Computed values

Q: What does optB86b-vdW give for cubic Sc₂O₃?
A: The average volume per atom is 11.9 Å³/atom.
As measured, it has a volume of 11.80 Å³/atom (diffraction).

Q: What does PBE+D3 give for InCdCsTe₃ (C2/c)?
A: The a-axis length is 12.566 Å, the unit cell dimension b is 12.566 Å, the lattice parameter c is 24.583 Å and the angle between the a and c axes is 97.38 degrees.

Q: What does r2SCANh give for SrGa2O4 (P21/c)?
A: The computed E_g (direct) is 4.75 eV.

Task: estimate the G0W0 from PBE result for Ba₂RbP₅O₁₅ (Pc) (at the r2SCAN geometry).
Answer: computed E_g (direct) 8.53 eV

Task: estimate the r2SCAN result for PtS (P42/mmc).
Answer: ΔH_f -0.52 eV atom⁻¹
Measurements on it find a formation enthalpy of -20.18 kcal/mol (298 K).

Q: What does MACE-MPA-0 (a learned potential that was trained on PBE), at its own relaxed structure and not DFT's give for ReCl3 (R-3m)?
A: The average volume per atom is 29.6 Å³/atom.
In the lab, it shows a volume of 26.13 Å³/atom (diffraction).

Q: What does r2SCAN+U give for SrFe12O19 (P63/mmc)?
A: The ΔH_f is -1.80 eV atom⁻¹.

Q: What does r2SCAN0 give for rock-salt BaSe (Fm3̄m)?
A: The computed VBM–CBM gap is 3.73 eV.
Experimentally, it has a band gap of 3.42 eV (NaCl structure, 2 K, indirect, X-Gamma).

Task: estimate the r2SCAN result for stage-1 RbC₈.
Answer: average volume per atom 13.3 Å³/atom

Task: estimate the PBE0 result for CdCl2 (R-3m) (on the r2SCAN+rVV10 structure).
Answer: computed E_g (direct) 5.85 eV
When it is measured, the band gap is 6.4 eV (single crystal, near-normal-incidence reflectance).

Task: estimate the PBEsol result for Heusler InTiNi₂.
Answer: magnetic moment 0.00 μ_B/atom

Q: What does vdW-DF3-opt2 give for α-Mo₃Bi₂O₁₂?
A: The a-axis length is 7.726 Å, the unit cell dimension b is 11.416 Å, the lattice parameter c is 11.878 Å and the angle between the a and c axes is 114.93 degrees.